Computed values

RPBE predicts that a (111) slab of L12 ScPt$_{3}$ (slab: large) has an adsorption energy of C by RPBE of 1.534 eV, an adsorption energy of CH3 by RPBE of 0.68 eV and an adsorption energy of C less that of CH3 by RPBE of 0.86 eV.
RPBE predicts that Co$_{2}$AlSi$_{2}$ (space group P$\bar{3}$m1) (remark: −0.39 eV on another face) has an adsorption energy of H by RPBE of 0.01 eV.
HSE06, as a correction to r²SCAN+rVV10 gives a (001) slab of SrSeO$_{3}$ (space group P2$_{1}$/m) (remark: about 0.4 eV more on a face of like energy) an ionisation energy by HSE06 of 6.43 eV and an electron affinity by HSE06 of 1.47 eV.
r²SCAN gives Y$_{5}$Fe$_{2}$Te$_{2}$ (space group Cmcm) a density of 5.82 g/cm³, an energy above competing phases of 17 meV/atom, a cohesive energy of 4.53 eV/atom and a states at Fermi level of 0.41 per eV per atom.
r²SCAN gives a (100) slab of Ca$_{12}$Al$_{14}$O$_{33}$ (space group I$\bar{4}$) (remark: may be polar) a surface energy of 1.16 J/m².
r²SCAN+rVV10 predicts that CdAl$_{4}$As$_{4}$Se (space group R3m) has a density of 4.21 g/cm³, an energy above competing phases of 9 meV/atom and a cohesive energy of 3.75 eV/atom.
derived from HSE06, and from the study of self-trapping (r²SCAN+rVV10, with the carrier's self-interaction removed), with any spin-orbit correction predicts that orthorhombic MgGeN2 (space group Pna21) has a calculated band gap, with any spin-orbit shift, less the depth of the self-trapped hole's level of 3.62 eV.
r²SCAN+rVV10 gives ordered Mg$_{0.75}$Cd$_{0.25}$ (space group Pm$\bar{3}$m) a volume of 21.4 Å³ per atom.
r²SCAN+rVV10 gives MgGa2GeN4 (space group I-42m) a density of 5.28 g/cm³, an energy above competing phases of 23 meV/atom and a cohesive energy of 4.60 eV/atom.
Experiment gives Ca (Fm-3m) a work function of 2.87 eV. r²SCAN+rVV10 predicts that a (331) slab of fcc Ca (space group Fm$\bar{3}$m) has a work function of 2.91 eV.
r²SCAN gives Pd$_{4}$Si (space group Cmmm) a magnetic moment of 0.00 μB per atom.
r²SCAN predicts that a (132) slab of MgSiO$_{3}$ post-perovskite (space group Cmcm) has a surface energy of 0.95 J/m².
r²SCAN predicts that MgCdSi2As4 (space group I-4) has an electronic permittivity by r2SCAN of 9.87.
r²SCAN gives Ca$_{3}$Fe$_{3}$N$_{5}$ (space group P$\bar{1}$) an elongation of the equilibrium shape of 1.02, a flatness of the equilibrium shape of 1.323, a share of the equilibrium shape on its main form of face of 18 %, a mean surface energy of the equilibrium shape of 1.16 J/m² and a formation energy of a 5 nm particle of -0.602 eV per atom.
HSE gives ordered SiTe$_{0.25}$S$_{0.75}$ (space group Pmn2$_{1}$) a calculated band gap of 0.51 eV.
GGA-PBEsol gives GaSiSe (space group R-3m) a shear modulus of 19 GPa and a Young's modulus of 47 GPa.